DFT results

## Ca2RuNbO6 (space group No. 123)
PW91 results
remark: doubtful: it includes the strain energy of another functional's geometry
formation energy from the elements: -2.46 eV atom⁻¹

## Ge2HfSnO6 (space group No. 123)
PBEsol results
formation energy from the elements: -1.70 eV atom⁻¹

## Rb2WO4 (rubidium tungstate) (space group No. 227)
PBEsol results
remark: doubtful: it includes the strain energy of another functional's geometry
formation energy from the elements: -2.15 eV atom⁻¹

## CdHgSbF (space group P-6m2)
PBE+D3(BJ) results
formation energy from the elements: -0.55 eV atom⁻¹

## Ca2As (space group I4/mmm)
PET-MAD-S 1.6 (machine-learned potential) results
formation energy from the elements: -1.12 eV atom⁻¹

## BiSe3 (space group No. 160)
SCAN results
remark: doubtful: it includes the strain energy of another functional's geometry
formation energy from the elements: 0.21 eV atom⁻¹

## Os4Cd3Si3 (space group C2/m)
LDA results
formation energy from the elements: 0.04 eV atom⁻¹

## SnReTe4 (space group P2/m)
PBE results
remark: doubtful: it includes the strain energy of another functional's geometry
formation energy from the elements: 0.07 eV atom⁻¹

## Cu2ZrBi2 (space group No. 164)
PET-OMAD-S (machine-learned potential) results
formation energy from the elements: -0.11 eV atom⁻¹

## AuTlSe2 (space group No. 119)
r²SCAN+D4 results
formation energy from the elements: -0.01 eV atom⁻¹

## PbGeH8 (space group No. 38)
r2SCAN results
remark: doubtful: it includes the strain energy of another functional's geometry
formation energy from the elements: 0.27 eV atom⁻¹

## Ca3CdF8 (space group No. 221)
PET-MAD-S 1.6 (machine-learned potential) results
formation energy from the elements: -3.83 eV atom⁻¹

## tetragonal sodium niobate (space group No. 127)
PBEsol results
formation energy from the elements: -2.57 eV atom⁻¹
expt.: NaNbO3 (orthorhombic perovskite, Pbcm): formation enthalpy -2.692 eV/atom (powder, 298 K, oxide melt solution calorimetry with thermochemical cycle)

## ordered Ta0.5Nb0.5C (space group No. 74)
r2SCAN results
formation energy from the elements: -0.72 eV atom⁻¹

## NaLaTi2Se6 (space group No. 38)
PBE results
formation energy from the elements: -1.16 eV atom⁻¹

## ordered PtReSe0.5Te3.5 (space group No. 156)
LAK results
remark: doubtful: it includes the strain energy of another functional's geometry
formation energy from the elements: 0.07 eV atom⁻¹

## LiVF4 (space group I41/a), spins ferromagnetic
revPBE results
remark: doubtful: it includes the strain energy of another functional's geometry
formation energy from the elements: -2.65 eV atom⁻¹

## CrMoO6 (space group No. 123)
LAK results
remark: doubtful: it includes the strain energy of another functional's geometry
formation energy from the elements: -1.64 eV atom⁻¹

## anatase (titanium dioxide)
WC results
formation energy from the elements: -3.30 eV atom⁻¹
expt.: formation enthalpy -938.7 kJ/mol (anatase, 298.15 K)

## PbCaF4 (space group No. 166)
PBEsol results
formation energy from the elements: -3.14 eV atom⁻¹

## Ruddlesden-Popper BaLa2Fe2O7
PBE+U results
formation energy from the elements: -2.91 eV atom⁻¹

## ordered Ge0.25Si0.75O2 (space group No. 5)
vdW-DF-cx results
remark: doubtful: it includes the strain energy of another functional's geometry
formation energy from the elements: -2.56 eV atom⁻¹

## ordered Sn0.25Ge0.25Si0.5O2 (space group No. 6)
PBE results
remark: doubtful: it includes the strain energy of another functional's geometry
formation energy from the elements: -2.02 eV atom⁻¹

## ordered Hg0.75Zn0.25 (space group No. 221)
PBEsol results
formation energy from the elements: 0.09 eV atom⁻¹